DFT results

Task: estimate the r2SCAN result for Ti₄Al₂C₃ (space group R-3m).
Answer: crystal density 4.16 g/cm³, cohesive energy (E_coh) 6.21 eV per atom and electronic density of states at the Fermi level N(E_F) 0.198 per eV per atom

Q: What does r2SCAN give for TiTaS (space group P4/nmm)?
A: The crystal density is 8.38 g/cm³, the E_compound − E_competing phases is 73 meV/atom, the cohesive energy (E_coh) is 6.23 eV per atom and the electronic density of states at the Fermi level N(E_F) is 0.41 per eV per atom.

Q: What does r2SCAN give for PtGe₂O₆ (space group Pbcn)?
A: The crystal density is 8.31 g/cm³, the E_compound − E_competing phases is 57 meV/atom and the cohesive energy (E_coh) is 4.75 eV per atom.

Q: What does r2SCAN give for Y₄Pd₇Pt₈ (space group P4/m)?
A: The crystal density is 13.43 g/cm³, the E_compound − E_competing phases is 92 meV/atom, the cohesive energy (E_coh) is 5.52 eV per atom and the electronic density of states at the Fermi level N(E_F) is 0.72 per eV per atom.

Task: estimate the r2SCAN+rVV10 result for CsBa₆TiRu₄O₁₈ (space group P-3m1).
Answer: crystal density 6.04 g/cm³, E_compound − E_competing phases 14 meV/atom, cohesive energy (E_coh) 5.58 eV per atom and electronic density of states at the Fermi level N(E_F) 0.12 per eV per atom

Task: estimate the r2SCAN+rVV10 result for Pb₂InTe₂Br (space group Cmcm).
Answer: crystal density 7.31 g/cm³, E_compound − E_competing phases 53 meV/atom and cohesive energy (E_coh) 3.09 eV per atom

Task: estimate the r2SCAN+rVV10 result for KGaGe₄Se₁₀ (space group I-4).
Answer: crystal density 3.52 g/cm³, E_compound − E_competing phases 60 meV/atom and cohesive energy (E_coh) 3.40 eV per atom

Q: What does r2SCAN give for Sb₄Si₃O₁₂ (space group I-43d)?
A: The crystal density is 4.61 g/cm³, the E_compound − E_competing phases is 7 meV/atom and the cohesive energy (E_coh) is 5.23 eV per atom.

Task: estimate the r2SCAN result for RbNa₂Ba₂H₄Br₂F (space group I4/mmm).
Answer: crystal density 3.75 g/cm³ and cohesive energy (E_coh) 3.06 eV per atom

Task: estimate the r2SCAN result for CaTe₂O₇ (space group Imma).
Answer: crystal density 5.07 g/cm³, E_compound − E_competing phases 34 meV/atom and cohesive energy (E_coh) 4.17 eV per atom

Q: What does r2SCAN+rVV10 give for ZnAlSbTe (space group Pca21)?
A: The crystal density is 4.95 g/cm³, the E_compound − E_competing phases is 16 meV/atom and the cohesive energy (E_coh) is 3.05 eV per atom.

Task: estimate the r2SCAN result for Rb₆BaBi₄Zr₄O₁₈ (space group P2/m).
Answer: crystal density 5.73 g/cm³, E_compound − E_competing phases 43 meV/atom and cohesive energy (E_coh) 5.10 eV per atom

Task: estimate the r2SCAN+U+rVV10 result for Ag₃Co₃PtO₈ (space group P2/m) (without spin polarization).
Answer: crystal density 8.22 g/cm³

Task: estimate the r2SCAN result for MgS (space group P6₃/mmc).
Answer: crystal density 2.22 g/cm³, E_compound − E_competing phases 48 meV/atom and cohesive energy (E_coh) 3.96 eV per atom
Measurements on MgS (Fm-3m) find a density of 2.68 g/cm³ (pycnometry) and a cohesive energy of 4.04 eV per atom (with the zero-point energy taken out).

Q: What does r2SCAN give for ScNbMnAl3 (space group P63mc)?
A: The crystal density is 4.56 g/cm³, the E_compound − E_competing phases is 27 meV/atom, the cohesive energy (E_coh) is 4.49 eV per atom and the electronic density of states at the Fermi level N(E_F) is 0.50 per eV per atom.

Q: What does r2SCAN give for Ti₂C (space group P-3m1)?
A: The crystal density is 4.49 g/cm³, the E_compound − E_competing phases is 53 meV/atom, the cohesive energy (E_coh) is 6.36 eV per atom and the electronic density of states at the Fermi level N(E_F) is 0.58 per eV per atom.

Q: What does r2SCAN+U give for CuCo2O4H (space group R-3m)?
A: The crystal density is 5.87 g/cm³ and the E_compound − E_competing phases is 20 meV/atom.

Task: estimate the r2SCAN result for MgIn2SiO4 (space group Cm).
Answer: crystal density 4.93 g/cm³, E_compound − E_competing phases 181 meV/atom and cohesive energy (E_coh) 4.94 eV per atom

Q: What does r2SCAN give for MgC₂ (space group P4₂/mnm)?
A: The crystal density is 2.10 g/cm³ and the cohesive energy (E_coh) is 5.34 eV per atom.
In the lab, it shows a density of 2.1 g/cm³ (tetragonal).

Task: estimate the r2SCAN result for BaZr₄N₆ (space group P2/m).
Answer: crystal density 5.71 g/cm³, E_compound − E_competing phases -4 meV/atom and cohesive energy (E_coh) 6.58 eV per atom

Task: estimate the r2SCAN+rVV10 result for Ni₂₂Ge₇Se₄ (space group Amm2).
Answer: crystal density 8.03 g/cm³, E_compound − E_competing phases 62 meV/atom, cohesive energy (E_coh) 4.70 eV per atom and electronic density of states at the Fermi level N(E_F) 0.39 per eV per atom

Task: estimate the r2SCAN result for Mg₃₂TeSe₂₅S₆ (space group P-6m2).
Answer: crystal density 3.95 g/cm³, E_compound − E_competing phases 39 meV/atom and cohesive energy (E_coh) 3.61 eV per atom

Task: estimate the r2SCAN+rVV10 result for CaAl2Si2-type BaCd₂As₂.
Answer: crystal density 6.25 g/cm³, E_compound − E_competing phases -87 meV/atom and cohesive energy (E_coh) 3.00 eV per atom

Task: estimate the r2SCAN result for L12 Zr₃Al.
Answer: crystal density 5.95 g/cm³, E_compound − E_competing phases -11 meV/atom, cohesive energy (E_coh) 5.48 eV per atom and electronic density of states at the Fermi level N(E_F) 0.68 per eV per atom
As measured, it has a density of 5.971 g/cm³ (X-ray density).